Computed values

At the rev-vdW-DF2 level, Sc2Si4O11 in P-1 shows a volume per atom of 14.6 Å³ per atom.

At the Hartree-Fock level, cubic perovskite NiTlF$_{3}$ (-2% biaxial strain in the (110) plane) (remark: doubtful: the result may have an error that comes from the set-up or the analysis) shows a largest local spin magnetic moment μ$_{spin}$ of 1.913 μ_B.

According to r2SCAN, BaMoWO6 in P-31c has a ΔH$_{f}$ of -2.50 eV per atom.

At the r2SCAN level, GaAlTa$_{6}$P in P-6, no. 174 shows a mass density of 13.48 g/cc, an average nearest-neighbour interatomic distance of 2.612 Å, a unit-cell parameter a of 7.216 Å, a c-axis lattice parameter of 3.314 Å and a first-shell ⟨d⟩ at the Ta site of 2.896 Å.

At the HSE06 level, MoNb$_{2}$O$_{8}$ in Cmm2, no. 35 (-3.6% uniaxial strain along [010]) (remark: doubtful: two programs disagree under PBEsol) shows an average nearest-neighbour interatomic distance of 1.817 Å, a shortest Nb–X distance (X in the first shell) of 1.762 Å and a longest Nb–X distance (X = first-shell neighbor) of 2.236 Å.

At the r2SCAN level, LuY$_{2}$Mg$_{3}$N$_{3}$O$_{3}$ in C2/m, no. 12 (remark: doubtful) shows a hole conductivity effective mass (directional harmonic mean) of 0.346 m0.

At the r2SCAN+D3(BJ) level, C18H4Cl4As4S4 in P-1 (-1.5% uniaxial strain along [001]) shows an effective mass of electrons of 3.06 m0.

According to HSE06, RbHg2GaTe4 in I222 (on the lattice of RbHg2InTe4) has a calculated smallest direct gap of 2.022 eV.

At the r2SCAN level, In$_{5}$PdY$_{3}$ in P-62m, no. 189 shows a volume per atom of 24.0 Å³ per atom.

According to SevenNet-0 (machine-learned potential), Ru$_{3}$Ta$_{3}$GeSi$_{2}$ in P-62m, no. 189 has a bulk modulus K of 227 GPa.

At the HSE06 level, MoNiMn$_{2}$O$_{6}$ in R3, no. 146 (at 8 GPa) (remark: doubtful) shows a largest local spin magnetic moment μ$_{spin}$ of 4.373 μ_B.

At the r2SCAN level, SnPtCd in F-43m, no. 216 (on the lattice of MgPtSn) shows a bulk modulus K of 132 GPa.

According to HSE06, RbGeCl$_{3}$ in R-3, no. 148 has a calculated bandgap of 5.15 eV. As measured, RbGeCl3 (P21/m) has an optical gap of 3.9 eV (powder, UV-visible absorption edge).

At the TM level, In$_{2}$Sr$_{6}$O in Fm-3m, no. 225 shows a ΔH$_{f}$ of -0.80 eV per atom.

At the HSE12s level, NiW$_{3}$Ta$_{2}$ in C2, no. 5 (at 8 GPa) shows a volume per atom of 15.5 Å³ per atom.

According to HSE06, PuPd2Si2 in I4/mmm (remark: doubtful: the result may have an error that comes from the set-up or the analysis) has a largest local spin magnetic moment μ$_{spin}$ of 4.831 μ_B.